DFT results

compound  symmetry  system  theory  remark  result  expt.
CaAl2C2  P-3m1  -  r2SCAN  -  frequency of the lowest Γ-point optical mode (negative values denote imaginary frequencies) 202.0 cm⁻¹; mean phonon thermal conductivity κ$_{ph}$ at a temperature of 300 K 30.05 W m-1 K-1; κ$_{L}$ (⊥ c, 300 K) 35.19 W m-1 K-1; lattice thermal conductivity in the c direction at 300 K 19.76 W m-1 K-1; directionally averaged lattice thermal conductivity at 300 K without isotope scattering 30.99 W m-1 K-1  -
BaAu2P4  Fddd  +2% biaxial strain in the (010) plane  r2SCAN  without LO-TO splitting  ω$_{max}$(Γ) 454 cm⁻¹  -
AlCr$_{2}$B  P6$_{3}$/mmc, no. 194  +1.6% strain along [11$\bar{2}$0], no Poisson relaxation  HSE06  -  frequency of the lowest Γ-point optical mode (negative values denote imaginary frequencies) 137.8 cm⁻¹  -
YZrTi2P2  I4mm  -  HSE12s  -  calculated energy gap 0.0 eV  -
Cd3ZnTe4  R3m  -  rMS-RPBEl  -  directionally averaged hole effective mass (harmonic mean) 0.185 m_0  -
Pt$_{3}$SeS$_{3}$Te$_{2}$  P3m1, no. 156  biaxially strained by +1.2% in the (0001) plane  r2SCAN+D3(BJ)  without LO-TO splitting  ω$_{max}$(Γ) 304 cm⁻¹  -
PdLa$_{2}$Mg$_{2}$  I4/mmm, no. 139  +3% (001) biaxial strain, out-of-plane dimension fixed  PET-MAD-S 1.6 (machine-learned potential)  without LO-TO splitting  ω$_{max}$(Γ) 198 cm⁻¹  -
MgHfN2  R-3m  -  r2SCAN  -  calculated energy gap 1.6 eV  -
Pt$_{3}$YB  P4mm, no. 99  -  PBEsol  -  stiffness matrix element C33 274.7 GPa; stiffness matrix element C44 47.55 GPa; direction-averaged Drude plasma frequency 4.194 eV; ω$_{p}$ (basal plane) 4.054 eV; intraband plasma energy for polarisation parallel to the c axis 4.461 eV; (ρλ)_avg over directions 22.42 10⁻¹⁶ Ω m²  -
orthorhombic silver selenide  -  -  mBJ  doubtful: so small a gap may close between the k-points  calculated energy gap 0.0 eV  band gap = 0.2 eV (polycrystal)
Pb$_{2}$BeMgP$_{2}$As$_{2}$  P1, no. 1  -  r2SCAN  doubtful: the gap is so narrow that the bands may be inverted  directionally averaged hole effective mass (harmonic mean) 0.199 m_0  -
ordered Ba$_{0.5}$Sr$_{0.5}$LaPt$_{4}$  Immm, no. 71  -  r2SCAN  -  electronic density of states near the Fermi level (within about 0.4 eV) 0.623 states/eV per atom  -
AuRb$_{3}$CsICl$_{2}$  Pm, no. 6  -  PBEsol  -  frequency of the lowest Γ-point optical mode (negative values denote imaginary frequencies) 24.07 cm⁻¹; mean electronic dielectric constant ε$_{∞}$ 2.889; directionally averaged long-wavelength refractive index 1.700  -
In4As3Bi  Amm2  -  r2SCAN  -  frequency of the lowest Γ-point optical mode (negative values denote imaginary frequencies) 24.52 cm⁻¹  -
Sr2CdCl6  P-31m  at 1.5 GPa  HSE06+D3  without LO-TO splitting  ω$_{max}$(Γ) 216 cm⁻¹  -
Ga$_{3}$Ir$_{4}$Si  P4/mmm, no. 123  -  PBEsol  -  electronic density of states near the Fermi level (within about 0.2 eV) 0.303 states/eV per atom; shear modulus (VRH average) 47.66 GPa; Hill Young's modulus E$_{H}$ 134.2 GPa; stiffness matrix element C11 447.7 GPa; stiffness matrix element C12 106.2 GPa; stiffness matrix element C13 190.2 GPa  -